DFT results

Q: What does r²SCAN give for Fe₆C₃N₂ (space group R3̄m) (at 4 GPa)?
A: The V/N is 8.9 Å³/atom.

Q: What does r²SCAN give for TiRuNi₃In₃ (space group Amm2)?
A: The V/N is 15.1 Å³/atom.

Task: estimate the r2SCAN+rVV10 result for NiPtO₄ (space group P3̄m1) (-2% uniaxial strain along [0001]).
Answer: orientationally averaged effective hole mass (harmonic average) 2.409 m₀, energy relative to the unstrained structure 0.630 meV/atom and uniaxial stress σ (positive in tension) -0.974 GPa

Q: What does rVV10 give for VSn2S6 (space group C2/m)?
A: The E_f is -0.58 eV per atom.

Task: estimate the r²SCAN result for orthorhombic CsPbBr₃ (-1.5% biaxial strain in the (010) plane).
Answer: conduction-band effective mass 0.71 m₀

Q: What does GGA-PBEsol give for LuSb₂O₄Cl (space group P4/mmm)?
A: The orientationally averaged effective hole mass (harmonic average) is 0.742 m₀, the arithmetic mean of the Voigt and Reuss shear moduli is 49.18 GPa, the isotropic Young's modulus in the Voigt–Reuss–Hill (VRH) scheme is 124.7 GPa, the elastic stiffness c11 is 199.8 GPa and the elastic stiffness c12 is 114.0 GPa.

Task: estimate the GGA-PBEsol result for Ru₂Ni (space group Pnma).
Answer: density of states within about 0.4 eV of the Fermi energy 1.168 states/eV per atom

Task: estimate the BEEF-vdW result for L12 VPd₃ (+1.5% uniaxial strain along [001]).
Answer: V/N 15.2 Å³/atom
In the lab, unstrained VPd3 (I4/mmm) shows a volume of 14.34 Å³/atom (diffraction).

Task: estimate the HISS result for ReSnTeS₂Se (space group Cm) (+3% biaxial strain in the (010) plane, other dimensions held).
Answer: density of states within about 0.4 eV of the Fermi energy 0.262 states/eV per atom

Task: estimate the HSE06+D3(BJ) result for GaSeF (space group C2/m).
Answer: calculated band-gap energy 3.11 eV

Task: estimate the PBEsol+DMFT result for MnFe₅Ni₂ (space group I4/mmm).
Answer: largest long-lived d-shell local moment in the paramagnetic state 2.237 Bohr magnetons and instantaneous d-shell moment (maximum over sites) 2.865 Bohr magnetons

Task: estimate the DD-r2SCANH result for LaAlHfO₅ (space group C2/c).
Answer: calculated band-gap energy 6.09 eV